| crystal | space group | case | functional | remark | result | measured |
|---|---|---|---|---|---|---|
| Ba2CuSi | R3m, rhombohedral | - | GGA-PBEsol | - | resistivity times mean free path, ρλ (mean over directions) 23.52 10⁻¹⁶ Ω m²; resistivity times mean free path, ρλ (in the basal plane) 21.75 10⁻¹⁶ Ω m²; resistivity times mean free path, ρλ (along c) 28.09 10⁻¹⁶ Ω m²; Poisson's ratio (Hill average) 0.310 | - |
| stannite Cu2HgGeS4 | I-42m, tetragonal | +1% biaxial strain in the (110) plane, other dimensions held | r²SCAN | without LO-TO splitting | highest zone-center phonon 362 cm-1 | - |
| YHBrI | P63mc, hexagonal | - | HSE06+D3 | - | volume 24.8 Å³/atom | - |
| Pt4Ge | Cmmm | - | r²SCAN | - | volume 16.1 Å³/atom | - |
| Rb4SeTe | R-3m | -2.4% biaxial strain in the (11-20) plane | r²SCAN | - | energy relative to the unstrained cell 3.851 meV/atom; mean in-plane stress, positive in tension -0.548 GPa | - |
| Cs3SO4F | P-43m, cubic | - | HSE | - | volume 23.6 Å³/atom | - |
| Sn4Si3Ge3 | Cm | - | SevenNet-0 (machine-learned potential) | - | bulk modulus 54 GPa | - |
| Ge3S5Se | Cm, monoclinic | +1% biaxial strain in the (001) plane | r²SCAN+rVV10 | without LO-TO splitting | highest zone-center phonon 385 cm-1 | - |
| Rb2CaMgSb2 | P-4m2 | - | GGA-PBEsol | - | electron effective mass 0.16 m_e | - |
| AgRu7 | P4/mmm | on the lattice of AgCu7 | OFR2 | - | density of states within about 0.2 eV of the Fermi level 0.835 states/eV per atom | - |
| CaAuAg | Imma, orthorhombic | - | r²SCAN | - | density 8.870 g/cm³; mean distance to the nearest neighbour 2.979 Å; lattice constant a 5.593 Å; lattice constant b 5.751 Å; lattice constant c 8.030 Å; mean distance from the Au site to its 6 nearest neighbours 2.850 Å | - |
| B2 TiRu | Pm-3m | - | r²SCAN | - | formation energy -0.85 eV/atom | formation enthalpy = -154 kJ/mol, or -0.798 eV per atom (by calorimetry) |
| CaScLi2Ga2 | P-3m1 | on the lattice of CaScCu2Ga2 | HSE | - | density of states within about 0.2 eV of the Fermi level 0.425 states/eV per atom | - |
| γ′-TiNi3 | - | - | HSE | - | elastic constant C44 125.7 GPa; Poisson's ratio (Hill average) 0.295; longitudinal speed of sound in a polycrystal 6.495 km/s; transverse speed of sound in a polycrystal 3.502 km/s; elastic Debye temperature 518.1 K | - |
| Ti4NbCo | P4/mmm, tetragonal | +4.5% shear strain between [001] and [100] | PBEsol+DMFT | - | largest lasting moment of a d shell in the paramagnet 0.316 μB; largest instantaneous moment of a d shell 1.780 μB; mass enhancement of the quasiparticles 1.264 | - |
| K2HSI | P21/m, monoclinic | - | PET-MAD-S 1.6 (machine-learned potential) | without LO-TO splitting | highest zone-center phonon 2617 cm-1 | - |
| NiIn2 | Fm-3m, cubic | - | HISS | - | elastic constant C44 36.64 GPa; Poisson's ratio (Hill average) 0.315; longitudinal speed of sound in a polycrystal 4.259 km/s; transverse speed of sound in a polycrystal 2.216 km/s; elastic Debye temperature 275.6 K | - |
| α-PbO2-type TiO2 | - | +1.2% uniaxial strain along [010] | r²SCAN | - | volume 10.3 Å³/atom | unstrained TiO2 (P42/mnm): volume = 10.40 Å³/atom (diffraction) |
| Rb2SrSnS4 | I-42m | - | SevenNet-0+D3(BJ) (machine-learned potential) | - | formation energy -1.33 eV/atom | - |
| Ni2Bi | Fd-3m | - | r²SCAN | without LO-TO splitting | highest zone-center phonon 252 cm-1 | - |
| BaMgHg2Al2 | P-3m1 | - | BEEF-vdW | - | lowest optical phonon at the zone centre (negative if imaginary) 32.53 cm⁻¹ | - |
| RaMgSbH | P3m1, trigonal | - | PET-MAD-S 1.6 (machine-learned potential) | without LO-TO splitting | highest zone-center phonon 1030 cm-1 | - |
| CsRbYInO4 | P2/m, monoclinic | - | r²SCAN | - | formation energy -2.28 eV/atom | - |
| TaPt | Pmma, orthorhombic | - | TM | - | volume 16.0 Å³/atom | - |